First-principles data

crystal & symmetry & case & method & remark & average volume per atom [Å³/atom] & expt. \\
\hline
PbCs2BrI5 & #107 & - & DFT-PBEsol & - & 42.3 & - \\
Bi2Se & P-3m1 & +2.4% biaxial strain in the (10-10) plane & DFT-r2SCAN & - & 32.4 & - \\
Sn2CSi5 & #35 & - & WC & - & 20.5 & - \\
PbSi5C5Sn & #6 & - & DFT-PBEsol & - & 14.4 & - \\
RuMoN2 & #164 & - & DFT-PBE & doubtful: the cells may differ in a second way, such as a distortion that only some of them made, so their differences needn't come from the stated change & 10.0 & - \\
SnF2 & #92 & initial structure: P212121 & PET-OMat-S (machine-learned potential) & - & 19.4 & SnF2 (P212121): volume 18.11 Å³/atom (diffraction) \\
double perovskite LiSr2ReO6 & Fm-3m & +2% uniaxial strain along [111] & r2SCAN+SOC & - & 12.2 & - \\
Pb2FeTaSi2 & #12 & - & DFT-PBEsol & - & 18.4 & - \\
ordered Si0.5Ge0.5 & #164 & - & MACE-MPA-0 (machine-learned potential) & - & 21.8 & - \\
ordered Ga0.75Al0.25P0.25As0.75 & #38 & - & GFN1-xTB (tight binding) & - & 23.0 & - \\
WSSe & #164 & - & PET-OMAD-S+D3(BJ) (machine-learned potential) & - & 17.7 & - \\
ordered PbHf0.5Ti0.5O3 & #107 & - & DFT-r2SCAN & - & 13.3 & - \\
CoZn3V8O16 & P1 & - & PBE+U & - & 11.2 & - \\
Pt3CoTiSi10 & #160 & - & PET-OMat-S (machine-learned potential) & - & 15.7 & - \\
AlLaCaO4 & #107 & (110) biaxial strain, ε = +1% & MACE-MPA-0 (machine-learned potential) & - & 12.5 & - \\
SnTiPb2O6 & #225 & [110] axis strained uniaxially by -2% & DFT-PBE & - & 13.2 & - \\
Ta2O5 & Pmm2 & +0.8% biaxial strain in the (001) plane & SevenNet-l3i5 (machine-learned potential) & doubtful & 12.9 & unstrained Ta2O5 (Pmmm): volume 12.73 Å³/atom (diffraction) \\
ordered PbZr0.5Hf0.5O3 & #99 & - & vdW-DF-C09 & - & 14.3 & - \\
ordered Ta0.5Nb0.5P & #44 & - & DFT-r2SCAN & - & 15.9 & - \\
Al3Cu2Ni & #123 & - & DFT-PBEsol & - & 12.5 & - \\
Ga3N2Sb & P63mc & - & DFT-PBEsol & - & 16.0 & - \\
hexagonal CdTe & - & (0001) biaxial strain, ε = +1% & SevenNet-0 (machine-learned potential) & - & 36.8 & unstrained CdTe (F-43m): volume 34.01 Å³/atom (diffraction) \\
perovskite MgGeO3 & Pnma & +0.5% biaxial strain in the (001) plane & DFT-PBEsol & - & 9.3 & unstrained MgGeO3 (C2/c): volume 10.88 Å³/atom (293 K, diffraction) \\
GaAlN2 & P3m1 & -1.5% biaxial strain in the (0001) plane & DFT-PBE & - & 10.9 & - \\